DFT (LDA) predicts that CuPt-ordered InGaAs<sub>2</sub> (#160) (under biaxial strain of -1.2% in the (0001) plane) has a strain energy per atom of 3.045 meV atom⁻¹ and an average in-plane stress (tensile positive) of -1.679 GPa.
DFT-PBEsol predicts that trigonal AgCuCl<sub>2</sub> (#156) (remark: doubtful: the gap is so narrow that the bands may be inverted) has a m<sub>h</sub>* (harmonic average over directions) of 0.653 m₀.
GW (G₀W₀@PBE) gives hexagonal WMoS<sub>4</sub> (#187) (1.5 GPa) a calculated bandgap of 1.08 eV. When WMoS4 (alloy, P63/mmc) at ambient pressure is measured, the band gap is 1.4 eV (photoluminescence at ambient conditions).
GFN1-xTB (tight binding) predicts that orthorhombic NbMo<sub>3</sub>S<sub>8</sub> (#44) (under biaxial strain of +2.4% in the (010) plane) has a volume per atom of 18.0 Å3/atom.
MACE-MPA-0 (machine-learned potential) predicts that tetragonal GeSi<sub>2</sub> (#119) (under biaxial strain of -0.5% in the (001) plane) (remark: without LO-TO splitting) has a maximum zone-center phonon frequency (no LO-TO splitting) of 396 cm⁻¹.
DFT-PBEsol gives tetragonal WMoN (#109) (+2% axial strain along [110] at fixed cross-section) a density of states N(E) averaged over approximately E<sub>F</sub> ± 0.2 eV of 0.628 states/eV per atom, a strain energy per atom of 7.993 meV atom⁻¹ and an applied uniaxial stress (σ > 0 for tension) of 10.86 GPa.
PET-OMat-S (machine-learned potential) predicts that hexagonal CrTi<sub>6</sub>C<sub>4</sub>Al (#187) has an elastic modulus C<sub>44</sub> of 90.00 GPa, an isotropic Poisson ratio (VRH) of 0.258, a longitudinal sound velocity v<sub>l</sub> (polycrystalline) of 8.333 km/s, a transverse elastic wave velocity in the polycrystal of 4.761 km/s and a Debye temperature Θ<sub>D</sub> from the average sound velocity of 680.2 K.
PBEsol0 gives cubic Cd<sub>4</sub>Se<sub>3</sub>S (#215) a calculated direct band gap of 2.129 eV.
SevenNet-l3i5 (machine-learned potential) gives Co3Ni2Si10 (Immm) a bulk modulus of 177 GPa.
MACE-MPA-0+D3(BJ) (machine-learned potential) gives monoclinic SnGe<sub>3</sub>O<sub>7</sub> (#5) a volume per atom of 12.4 Å3/atom.
DFT-PBE predicts that orthorhombic MnFe<sub>2</sub> (#69) (sheared by +1.5% between the [001] and [100] axes) has a density of states N(E) averaged over approximately E<sub>F</sub> ± 0.2 eV of 1.165 states/eV per atom, a Fermi velocity averaged over the Fermi surface of 2.972 10⁵ m/s, an electron spin polarization in an energy window around E<sub>F</sub> of 48.49 %, a largest single-site spin moment (m<sub>max</sub>) of 2.147 Bohr magnetons, a strain energy per atom of 1.119 meV atom⁻¹ and a shear stress τ of 2.100 GPa.
PET-OMAD-S (machine-learned potential) predicts that L12 TaCo3 (Pm-3m) has a bulk modulus of 250 GPa.
PET-OMat-S (machine-learned potential) predicts that monoclinic Ti<sub>4</sub>CN<sub>3</sub> (#12) has a volume per atom of 9.8 Å3/atom.
DFT-PBEsol gives CrB-type HfAl (Cmcm) a volume per atom of 18.5 Å3/atom.
DFT-HSE06 predicts that double perovskite Ba<sub>2</sub>ScNbO<sub>6</sub> (under biaxial strain of +0.8% in the (001) plane) has a calculated direct band gap of 4.181 eV.
DFT (LDA) gives orthorhombic ZrNbSiGe (#25) a density of states N(E) averaged over approximately E<sub>F</sub> ± 0.2 eV of 0.484 states/eV per atom.
DFT (LDA) predicts that gamma-Ge3N4 (Fd-3m) (+1% biaxial strain in the (111) plane) has a strain energy per atom of 3.247 meV atom⁻¹ and an average in-plane stress (tensile positive) of 5.987 GPa.
MACE-MPA-0 (machine-learned potential) predicts that monoclinic SnHfSi<sub>2</sub>O<sub>8</sub> (#8) has a ΔH<sub>f</sub> of -2.64 eV atom⁻¹.
PET-MAD-S 1.6 (machine-learned potential) gives Nb4AsP3 (C2) a bulk modulus of 168 GPa.
DFT-PBEsol predicts that orthorhombic SrSnO3 (Pnma) has a volume per atom of 13.3 Å3/atom. Experimentally, it has a volume of 13.07 Å³/atom (diffraction).
DFT-PBE gives orthorhombic Dy<sub>2</sub>FeSbAs (#63) a volume per atom of 22.5 Å3/atom.
DFT-PBEsol gives hexagonal dicobalt germanide a ρ<sub>calc</sub> of 9.437 g/cm^3, a ⟨d<sub>NN</sub>⟩ of 2.347 Å, a lattice constant a of 3.958 Å, a c of 4.942 Å and an avg. 1NN shell distance (Co site) of 2.540 Å. In the lab, it shows a density of 8.91 g/cm³ (hexagonal) and a = 3.917, c = 5.045 Å (NiAs type).
WC gives In2AlSbAs2 (Imm2) a bulk modulus of 55 GPa.
DFT (LDA) gives thortveitite-type indium disilicate a m<sub>e</sub>* of 0.36 m₀.